{"compound": "Cs3RbSn4Sb4", "space_group": "Cm, #8", "method": "MACE-MPA-0 (machine-learned potential)", "mean atomic volume [A^3/atom]": 40.8}
{"compound": "HfZrTi2Ge8", "space_group": "Pmm2, #25", "system": "SL with (m, n) = (1, 1)", "method": "r2SCAN meta-GGA", "mean atomic volume [A^3/atom]": 17.0}
{"compound": "Mg3Cd3S2Te4", "space_group": "Cm, #8", "method": "HSE06 hybrid DFT", "mean atomic volume [A^3/atom]": 30.4}
{"compound": "Ba2GaNbO6", "space_group": "Fm-3m", "method": "N12", "mean atomic volume [A^3/atom]": 12.8}
{"compound": "SrGeN", "space_group": "P4/nmm", "method": "DFT (PBEsol)", "mean atomic volume [A^3/atom]": 18.1}
{"compound": "NiPtGe4", "space_group": "P2_12_12, #18", "system": "SL with (m, n) = (2, 2)", "method": "r2SCAN meta-GGA", "mean atomic volume [A^3/atom]": 16.6}
{"compound": "Hf2CoNi", "space_group": "Amm2, #38", "method": "r2SCAN meta-GGA", "mean atomic volume [A^3/atom]": 15.6}
{"compound": "Pd3Pt3Cu4", "space_group": "P2/m, #10", "system": "SL with (m, n) = (1, 1)", "method": "EAM (force field)", "mean atomic volume [A^3/atom]": 13.7}
{"compound": "cobalt metal", "space_group": "Fm-3m, #225", "method": "DFT-LDA", "mean atomic volume [A^3/atom]": 10.1, "measured": "volume 11.17 Å³/atom (diffraction)"}
{"compound": "CdHgTe2", "space_group": "P3m1, #156", "system": "SL with (m, n) = (2, 2)", "method": "r2SCAN meta-GGA", "mean atomic volume [A^3/atom]": 35.4}
{"compound": "CaGeN", "space_group": "P4/nmm, #129", "method": "DFT (PBEsol)", "mean atomic volume [A^3/atom]": 15.6}
{"compound": "CaCuAuSn2", "space_group": "P2/c, #13", "system": "SL with (m, n) = (2, 2)", "method": "r2SCAN meta-GGA", "mean atomic volume [A^3/atom]": 22.8}
{"compound": "Mn4FeCoNi2", "space_group": "Pmmm, #47", "system": "SL with (m, n) = (1, 1)", "method": "MEAM (force field)", "mean atomic volume [A^3/atom]": 11.7}
{"compound": "ZrSnO4", "space_group": "P-4m2", "system": "1 + 1 superlattice", "method": "PET-MAD-S 1.6 (machine-learned potential)", "mean atomic volume [A^3/atom]": 11.4}
{"compound": "Ti2Fe4AlGa", "space_group": "P4/mmm", "system": "1 + 1 superlattice", "method": "PET-OMat-S (machine-learned potential)", "mean atomic volume [A^3/atom]": 12.5}
{"compound": "TaTi", "space_group": "P-3m1", "system": "4 + 4 superlattice", "method": "vdW-DF3-opt1", "mean atomic volume [A^3/atom]": 17.5}
{"compound": "SrCaTi2O6", "space_group": "P4/mmm, #123", "system": "SL with (m, n) = (1, 1)", "method": "HSE06 hybrid DFT", "mean atomic volume [A^3/atom]": 11.6}
{"compound": "Cd2ZnHgS4", "space_group": "Pm, #6", "system": "SL with (m, n) = (1, 1)", "method": "r2SCAN meta-GGA", "mean atomic volume [A^3/atom]": 24.0}
{"compound": "Ti4GaCuZn6", "space_group": "P2/c, #13", "system": "SL with (m, n) = (2, 2)", "method": "DFT (PBEsol)", "mean atomic volume [A^3/atom]": 14.3}
{"compound": "ScAlSb2", "space_group": "P6_3mc, #186", "method": "DFT (PBEsol)", "mean atomic volume [A^3/atom]": 27.4}
{"compound": "InGaAl2N3P", "space_group": "R3m, #160", "system": "SL with (m, n) = (1, 1)", "method": "r2SCAN meta-GGA", "mean atomic volume [A^3/atom]": 14.1}
{"compound": "LaCuAuGaGe", "space_group": "Imm2, #44", "system": "SL with (m, n) = (1, 1)", "method": "PET-MAD-S 1.6 (machine-learned potential)", "mean atomic volume [A^3/atom]": 19.3}
{"compound": "In2TeSe", "space_group": "R3m, #160", "method": "DFT (PBEsol)", "mean atomic volume [A^3/atom]": 27.1}
{"compound": "HfInN2", "space_group": "P4/mmm, #123", "system": "SL with (m, n) = (1, 1)", "method": "PET-OMat-S (machine-learned potential)", "mean atomic volume [A^3/atom]": 12.6}